Simulation summary

DFT (LDA) predicts that Pb2Se3 [R-3c] (+1% biaxial (0001) strain at constant perpendicular cell length) has a calculated bandgap of 0.00 eV.
PET-MAD-S 1.6 (machine-learned potential) predicts that Mg2Au2Ga [Immm] ((010) in-plane biaxial strain of +1%) has a volume per atom of 19.0 A^3/atom.
When C4H8Cl2N8Zn (P21/c) is measured, the volume is 12.12 Å³/atom (293 K, diffraction). PET-OMat-S+D3(BJ) (machine-learned potential) gives C4H8Cl2N8Zn [P21/c] a volume per atom of 11.8 A^3/atom.
In experiments on C8H12N4 (P-1), the volume is 9.86 Å³/atom (183 K, diffraction). r2SCAN+D3(BJ) predicts that C8H12N4 [P-1] has a volume per atom of 9.3 A^3/atom.
rev-vdW-DF2 predicts that IBr3 [P-1] (under an applied pressure of 1 GPa) has a volume per atom of 31.9 A^3/atom.
r2SCANh predicts that LiSbO3 [R-3c] has a calculated bandgap of 3.69 eV.
PBEsol+DMFT predicts that CrPt2 [Immm] (remark: not the ground state) has a maximum long-time d-shell magnetic moment in the paramagnetic phase of 1.469 μB, a largest unscreened (instantaneous) d-shell local moment of 2.576 μB and a mass enhancement m*/m of 2.261.
PBEsol+DMFT predicts that FeCo5Cd2 [I4/mmm] has a maximum long-time d-shell magnetic moment in the paramagnetic phase of 2.226 μB and a largest unscreened (instantaneous) d-shell local moment of 2.554 μB.
MACE-MPA-0 (machine-learned potential) gives AuSbO2 [P63/mmc] a volume per atom of 17.7 A^3/atom.
MVS predicts that titanite-type CaGe2O5 [C2/c] (under an applied pressure of 8 GPa) has a conduction-band effective mass of 0.37 m₀.
HISS gives C6H14O5 [C2] (at 3 GPa) a calculated lowest direct bandgap of 8.750 eV and a hole eff. mass (directional harmonic avg.) of 1.749 m₀.
hybrid DFT (HSE06) predicts that Rb2KYF6 [Fm-3m] has a calculated lowest direct bandgap of 8.148 eV and a median photon energy of the optical transitions of 18.35 eV.